LiBa2CuAs2 [P-6m2, #187], cell parameters taken from LiBa2CuP2 / mBJ / theoretical smallest direct gap: 0.867 eV
SiGe3N4O2 [P1], +4.5% biaxial strain in the (001) plane / HSE06 hybrid DFT / theoretical smallest direct gap: 4.296 eV / mean in-plane stress, positive in tension: 10.94 GPa
Sc2GaAlN4 [I-4, #82] / GW (G0W0 from HSE06) / theoretical smallest direct gap: 4.419 eV
Li2HgGeS2Se2 [Fmm2, #42], +2% isotropic strain within the (001) plane / HSE06 hybrid DFT / theoretical smallest direct gap: 2.010 eV / hole mass (harmonic mean over directions): 0.617 m_e / energy relative to the unstrained cell: 3.431 meV/atom / mean in-plane stress, positive in tension: 1.170 GPa
ZrSe2 [R-3m, #166] / r2SCAN+D3(BJ) / theoretical smallest direct gap: 1.385 eV [measured: ZrSe2 (P-3m1): smallest direct gap = 1.61 eV]
InGeTe3 [R-3], -4.5% biaxial strain in the (0001) plane, other dimensions held / PBEsol0 (remark: doubtful) / theoretical smallest direct gap: 1.231 eV
CsAuS2O8 [P-1, #2], cell parameters taken from RbAuS2O8 / HSE06 hybrid DFT / theoretical smallest direct gap: 3.755 eV
MgPbSSe [P-6m2, #187] / HSE06@PBE / theoretical smallest direct gap: 1.479 eV